Computed values

crystal	space group	case	functional	remark	maximum site-projected spin moment [Bohr magnetons]	observed
La4Ni3O8	I4/mmm	W substituting for Ni (site 1 of 2), 1 in 6	DFT-r2SCAN	doubtful: differences from other cells or methods may come from unequal k-meshes, smearings or other settings	1.177	-
Cs2AgFeCl6	Fm-3m	-	DFT-r2SCAN	not the ground state	4.035	ordered moment 3.5 μB (for Fe, 1.5 K, neutron powder diffraction)
FrCrSe2	-	(11-20) film, about 8 Å thick (on the ordered crystal's own axes), with Cs for the outermost Fr	MGGAC	-	3.228	-
Ca3ZnMnO6	R-3c	-	DFT-PBEsol	not the ground state	2.473	ordered moment 2.43 μB (for Mn, neutron powder diffraction)
TiTa3W2N6	P3m1	-	HSE12	-	0.299	-
CaMnF6	Fm-3m	(001) surface plane, 8.1 Å thick film	DFT-PBEsol	-	2.657	-
B-V2O5	C2/c	Ru-on-vanadium substitution (Ru_V), 1 in every 8 substituted	DFT-HSE06	doubtful: two programs disagree under PBEsol	1.484	-
EuHBr	P4/nmm	-	DFT-r2SCAN	-	6.816	-
Cu2O	Pn-3m	Sb-on-Cu substitution (Sb_Cu), 1 in every 16 substituted	HLE17	-	0.473	-
Rb2NaHoF6	I4/m	-	DFT-r2SCAN	-	3.889	-
Hf2Co4Ga3	C2/m	(001) surface plane, 7.8 Å thick film	DFT-r2SCAN	doubtful	1.270	-
Mn2TiSe4	P-1	-	DFT-HSE06	-	4.421	-